Formula & Symmetry & Case & experiment & Functional & Remark & Volume [Å^3/atom] \\
\hline
PbFCl-type BaFI & - & - & volume 28.74 Å³/atom (diffraction) & PET-MAD-S 1.6 (machine-learned potential) & - & 29 \\
A15 Nb$_3$Sb & - & - & volume 18.24 Å³/atom (diffraction) & PBE & - & 19 \\
trigonal Al$_2$B$_2$N$_2$AsP & P3m1 & 2 + 2 superlattice & - & PBE & - & 12 \\
trigonal Sn$_2$CdMnN$_2$P$_2$ & P3m1 & 1 + 1 superlattice & - & PBEsol & - & 18 \\
tetragonal Mg$_2$AuNi & P4/mmm & - & - & MACE-MPA-0 (machine-learned potential) & - & 16 \\
CdHg2Zn3S6 & Cm & - & - & Stillinger-Weber (force field) & - & 22 \\
trigonal ordered Sn$_{0.5}$Ge$_{0.5}$S$_{1.5}$Se$_{0.5}$ & P3m1 & 1 + 1 superlattice & - & PBE+D3(BJ) & - & 22 \\
AgAuCuIn & Pmm2 & 2 + 2 superlattice & - & PBE & - & 18 \\
rhombohedral ordered Sc$_{0.25}$In$_{0.5}$Ga$_{0.25}$N & R$\bar{3}$m & - & - & SevenNet-l3i5 (machine-learned potential) & - & 12 \\
monoclinic ordered Zn$_{0.25}$Cd$_{0.25}$Hg$_{0.5}$S & Pm & 2 + 2 superlattice & - & PW91 & - & 25 \\
triclinic CuCoAs$_2$P$_2$ & P$\bar{1}$ & 2 + 2 superlattice & - & LDA & - & 15 \\
orthorhombic CaBr$_2$ & - & - & volume 32.74 Å³/atom (diffraction) & r2SCAN & - & 33 \\
AlSb & - & - & volume 28.86 Å³/atom (diffraction) & PET-OMAD-S (machine-learned potential) & - & 29 \\
AgPb & P4/mmm & 3 + 3 superlattice & - & PET-OMat-S (machine-learned potential) & doubtful: it relaxed to a cell whose proportions differ from the given one's by over 8% & 25 \\
ZrNbCN & Pmmm & 3 + 3 superlattice & - & PBE & - & 12 \\
NiAs-type BiNi & P6$_3$/mmc & - & - & r2SCAN & - & 19 \\
tetragonal ordered InP$_{0.5}$As$_{0.5}$ & P$\bar{4}$m2 & - & - & GFN1-xTB (tight binding) & - & 27 \\
monoclinic NiCoGeSi & Pm & 2 + 2 superlattice & - & PBE & - & 13 \\
rhombohedral GaP & R$\bar{3}$m & - & GaP (F-43m): volume 20.24 Å³/atom (diffraction) & PET-OMAD-S (machine-learned potential) & - & 20 \\
monoclinic Zr$_2$Hf$_2$CN$_3$ & Cm & 4 + 4 superlattice & - & PBE & - & 12 \\
orthorhombic ordered Sc$_{0.5}$Al$_{0.25}$In$_{0.25}$N & Pmma & 2 + 2 superlattice & - & SevenNet-0+D3(BJ) (machine-learned potential) & - & 11 \\
kesterite Cu2ZnSnSe4 & I-4 & - & Cu2ZnSnSe4 (I-42m): volume 22.93 Å³/atom (diffraction) & PET-MAD-S 1.6 (machine-learned potential) & - & 23 \\
CdMnS2 & P3m1 & - & - & PBE & - & 24 \\
rhombohedral ordered Hf$_{1.5}$Zr$_{1.5}$CN & R$\bar{3}$ & 2 + 2 superlattice & - & PBEsol & - & 14 \\
Ca2Mg2As2IBr & Pmm2 & 1 + 1 superlattice & - & PBEsol & - & 34 \\
Pt & - & - & volume 15.09 Å³/atom (diffraction) & r2SCAN & - & 15 \\
MoWRe6 & P-6m2 & 2 + 2 superlattice & - & PBEsol & - & 15 \\
PdIr & P-6m2 & 1 + 1 superlattice & - & RPBE & - & 15 \\
TiPd2NiSi4 & Pm & - & - & PBE & - & 14 \\
Zn2GeSe4 & I-42m & - & - & PET-MAD-S 1.6+D3(BJ) (machine-learned potential) & - & 24 \\
tetragonal ordered Al$_{0.5}$In$_{0.5}$B$_2$P$_2$As & P$\bar{4}$m2 & 2 + 2 superlattice & - & SevenNet-0 (machine-learned potential) & - & 16 \\
2H-CuScO2 & P63/mmc & - & volume 12.79 Å³/atom (300 K, diffraction) & MACE-MPA-0 (machine-learned potential) & - & 13 \\